Simulation summary

## Zn2MgO3 [P3m1], (11-20) facet, 6.5 Å thick film
PBE+D3(BJ) results
ionization energy: 5.77 eV

## zinc-blende CdTe, (110) facet, 4.6 Å thick film
PBE results
ionization energy: 5.31 eV
observed: ionisation energy 5.8 eV ((110) face)

## ordered Sb2S1.5Te1.5 [Cm], nanosheet, 2L
vdW-DF-C09 results
remark: doubtful
ionization energy: 4.45 eV

## WZnO4, (001)-oriented film, thickness ~7 Å, Se replacing the outermost O atoms
PBEsol results
ionization energy: 4.78 eV

## NaNO2 [Imm2], (100) facet, 8.9 Å thick film
HSE06 results
ionization energy: 6.67 eV

## Bi2MnSe2Te2 [R-3m], nanosheet, 1 ML
LDA results
ionization energy: 5.12 eV

## HInO2 [Pmn2_1], (100) facet, 6.5 Å thick film
PBE0@PBE results
ionization energy: 8.41 eV

## zinc-blende ZnSe [F-43m], (110) surface, 6.1 Å film
PBEsol+D3(BJ) results
ionization energy: 5.76 eV
observed: ionisation energy 6.82 eV ((110) face, photothreshold)